Computed values

[PET-MAD-S 1.6 (machine-learned potential)] GaAlO3 [Cm], -2% uniaxial strain along [001]: E_strain = 3.667 meV atom⁻¹, σ (uniaxial, tension positive) = -5.748 GPa
[HSEsol] Bi2O2Se [I4/mmm, No. 139], +1.5% uniaxial strain along [001]: calculated E_g^dir = 2.026 eV
[r2SCAN] HfPbO3 [P4mm, No. 99] (remark: doubtful): c lattice constant = 4.212 angstrom
[GFN1-xTB (tight binding)] 3R-WS2 [R3m]: wavenumber of the lowest-lying optical phonon at the Brillouin zone centre (negative if imaginary) = 309.8 cm-1
[PBEsol] NaLi4F5 [I4/mmm, No. 139] (remark: without LO-TO splitting): highest phonon wavenumber at q = 0 (without LO–TO splitting) = 592 cm-1
[PBEsol] 1T-TiTe2 [P-3m1]: calculated E_gap = 0.00 eV; vs experiment: band gap = 0 eV (metallic, no gap)
[PBE] Li3In [Fm-3m], -3% uniaxial strain along [110]: density of states within about 0.2 eV of the Fermi energy = 0.398 states/eV per atom, avg. Fermi velocity v_F = 8.426 10⁵ m/s, E_strain = 1.534 meV atom⁻¹, σ (uniaxial, tension positive) = -0.761 GPa
[MACE-MPA-0 (machine-learned potential)] Mo2ZrO8, 2D sheet, +1.6% uniaxial strain in its plane, at right angles to a shortest lattice vector: E_strain = 1.121 meV atom⁻¹, uniaxial stress as force per unit width (positive for tension) = 0.808 N/m